{"compound": "vanadium(IV) telluride", "space_group": "P-6m2, No. 187", "method": "rVV10", "largest atomic spin magnetic moment [μB]": 1.030}
{"compound": "HgPb2Cl4", "space_group": "C2/m, No. 12", "method": "GGA-PBEsol", "remark": "without LO-TO splitting", "maximum zone-center phonon frequency (no LO-TO splitting) [cm⁻¹]": 190}
{"compound": "LaY3Se8", "space_group": "Cm, No. 8", "method": "PET-OMAD-S+D3(BJ) (machine-learned potential)", "elastic Debye temperature θD [K]": 199.2}
{"compound": "Sc2TeS", "space_group": "P63/mmc", "system": "on the lattice of Y2TeS", "method": "BEEF-vdW", "density of states within about 0.2 eV of the Fermi energy [states/eV per atom]": 0.513}
{"compound": "InAlTe2", "space_group": "I4/mcm, No. 140", "method": "HSE", "volume [Å³/atom]": 30.9}
{"compound": "LaZnAl", "space_group": "Imm2, No. 44", "system": "-1% (001) biaxial strain", "method": "GGA-PBEsol", "density of states within about 0.2 eV of the Fermi energy [states/eV per atom]": 0.542, "strain-induced change in total energy [meV atom⁻¹]": 1.718, "mean in-plane stress (negative in compression) [GPa]": -1.152}
{"compound": "potassium indium double tungstate", "space_group": "P-3m1, No. 164", "method": "PET-OMat-S (machine-learned potential)", "volume [Å³/atom]": 19.1, "lab value": "KInW2O8 (P-3c1): volume 17.56 Å³/atom (diffraction)"}
{"compound": "Sr2ZnTe2F2", "space_group": "P-4m2", "method": "GGA-PBEsol", "formation energy from the elements [eV per atom]": -2.29}
{"compound": "TlBiSe2", "space_group": "R3m", "method": "GGA-PBEsol", "volume [Å³/atom]": 29.1}
{"compound": "Fr4Br3I", "space_group": "Cmmm, No. 65", "method": "GGA-PBEsol", "formation energy from the elements [eV per atom]": -1.76}
{"compound": "Mg4ZnHgO6", "space_group": "C2/m, No. 12", "method": "PBEsol+D3(BJ)", "remark": "doubtful: the cell and its end members may not have kept one structure", "ΔH_mix relative to Mg5HgO6 (C2/m) and Zn5HgO6 (C2/m) [meV atom⁻¹]": -3.474}
{"compound": "AlB5N6", "space_group": "P3m1, No. 156", "system": "+2.25% (0001) biaxial strain", "method": "PET-OMAD-S (machine-learned potential)", "volume [Å³/atom]": 6.9}